Calculated properties

| formula | symmetry | system | method | remark | result | experiment |
|---|---|---|---|---|---|---|
| Fe4AsP | P4mm | - | SevenNet-0 (machine-learned potential) | - | elastic constant C11 168.4 GPa; elastic constant C12 97.52 GPa; elastic constant C13 114.6 GPa; elastic constant C33 273.4 GPa; elastic constant C44 -41.36 GPa | - |
| Cd2Pb4Se4TeS | Amm2 | - | MACE-MPA-0 (machine-learned potential) | without LO-TO splitting | ω_max(Γ) 180 cm^-1 | - |
| tetragonal STO | I4/mcm | - | PET-OMat-S (machine-learned potential) | - | volume 12.2 A^3/atom | volume = 11.84 Å³/atom (diffraction) |
| Al3As2Sb | P3m1 | - | PBE+D3(BJ) | - | harmonic mean of the directional hole effective masses 0.235 m_0 | - |
| Sn2CSi | P-4m2 | - | DFT-LDA | - | volume 20.5 A^3/atom | - |
| MoTa4C5 | R-3m | biaxial ε_∥ = -0.75%, (10-10) plane | DFT (PBEsol) | - | density of states within about 0.2 eV of the Fermi energy 0.356 states/eV per atom; E(ε) − E(0) 2.760 meV per atom; mean biaxial stress (tension positive) -5.304 GPa | - |
| CrY2CaO6 | R-3 | at 4 gigapascals | DFT (PBEsol) | - | volumetric change -3.184 % | - |
| AlCuNF | P3m1 | - | BLYP | without LO-TO splitting | ω_max(Γ) 710 cm^-1 | - |
| B32 ZnLi | - | - | DFT (PBE) | - | volume 14.7 A^3/atom | volume = 15.14 Å³/atom (diffraction) |
| LaYIn2O6 | P3m1 | - | DFT (PBEsol) | - | calculated smallest valence-to-conduction band gap at the same k-point 1.623 eV | - |
| sinoite (disilicon dinitride oxide) | - | [010] axis strained by +3%, remaining dimensions unchanged | DFT (PBE) | - | ⟨d_NN⟩ 1.682 Å; smallest first-neighbour distance of silicon 1.643 Å; maximum first-shell Si–neighbour separation r_max 1.760 Å | - |
| Zn4Hg4S7Se | P3m1 | uniaxial strain ∥ [0001]: -1.5% | PET-OMat-S (machine-learned potential) | without LO-TO splitting | ω_max(Γ) 319 cm^-1 | - |
| Ir3Ga | Pm-3m | - | DFT (PBEsol) | - | wavenumber of the lowest-lying optical phonon at the Brillouin zone centre (negative if imaginary) 85.88 cm^-1 | - |
| AuSbSSe | R3m | - | PBE+D3(BJ) | - | volume 21.9 A^3/atom | - |
| TiZrSe4 | Pmmn | - | DFT (PBE) | - | enthalpy of formation -1.11 eV/atom | - |
| VTi2Hf2N5 | Imm2 | - | vdW-DF | doubtful | maximum spin magnetic moment on a single atom 1.165 Bohr magnetons | - |
| AlBP2 | P-6m2 | - | r²SCAN+rVV10 | - | calculated electronic band gap 0.52 eV | - |
| C15 Cu2Mg | - | at 5 gigapascals | RPBE | - | wavenumber of the lowest-lying optical phonon at the Brillouin zone centre (negative if imaginary) 112.5 cm^-1 | - |
| HgZnTe2 | R3m | biaxial ε_∥ = +2%, (0001) plane | DFT (PBE) | - | out-of-plane strain normal to (0001) -1.311 % | - |
| CdZnSSe | P3m1 | at 1 GPa | Stillinger-Weber (force field) | without LO-TO splitting | ω_max(Γ) 430 cm^-1 | - |
| GaIn3Te2Se2 | P3m1 | biaxial ε_∥ = +0.5%, (0001) plane | PET-OMAD-S+D3(BJ) (machine-learned potential) | - | E(ε) − E(0) 0.366 meV per atom; mean biaxial stress (tension positive) 0.387 GPa | - |
| theta-tantalum mononitride | - | biaxial ε_∥ = +0.5%, (0001) plane | CHGNet 0.3.0 (machine-learned potential) | - | volume 11.0 A^3/atom | unstrained TaN (P-6m2): volume = 10.78 Å³/atom (diffraction) |
| γ-tungsten(VI) oxide | - | applied [100]–[010] shear of +3.6% | DFT (PBE) | - | ⟨d_NN⟩ 1.812 Å; smallest first-neighbour distance of tungsten 1.787 Å; maximum first-shell W–neighbour separation r_max 2.153 Å | - |
| M'-yttrium tantalate | - | [001] axis strained by +2%, remaining dimensions unchanged | PET-OMAD-S (machine-learned potential) | - | E(ε) − E(0) 4.445 meV per atom; uniaxial tensile stress (negative in compression) 5.819 GPa | - |
| TaVO4 | Cmmm | no spin | revPBE | doubtful | density of states within about 0.4 eV of the Fermi energy 0.892 states/eV per atom | - |
| TaReSSe3 | P3m1 | - | DFT (PBEsol) | - | density of states within about 0.2 eV of the Fermi energy 0.742 states/eV per atom; maximum spin magnetic moment on a single atom 0.101 Bohr magnetons | - |
| CoMn | P-6m2 | uniaxial strain ∥ [0001]: -3% | TPSS | - | density of states within about 0.2 eV of the Fermi energy 1.239 states/eV per atom; mean magnitude of the group velocity on the Fermi surface 3.222 10⁵ m/s | - |
| AlMoTi2C2 | P63mc | biaxial ε_∥ = -3%, (11-20) plane | PET-OMat-S (machine-learned potential) | - | volume 12.0 A^3/atom | - |
| PbGe4 | I-4m2 | +3.6% biaxial strain in (001), no Poisson relaxation | SevenNet-l3i5 (machine-learned potential) | - | E(ε) − E(0) 22.28 meV per atom; mean biaxial stress (tension positive) 3.328 GPa | - |
| Ga4CdMgO8 | F-43m | biaxial ε_∥ = +1%, (001) plane | GFN1-xTB (tight binding) | - | volume 11.6 A^3/atom | - |
| WSSe | - | nanosheet, uniaxial ε = +0.75% along the shortest lattice translation | DFT (PBEsol) | doubtful | ionization energy 5.12 eV | - |
| In2TeSe | - | nanosheet | SCAN | - | ionization energy 5.39 eV | - |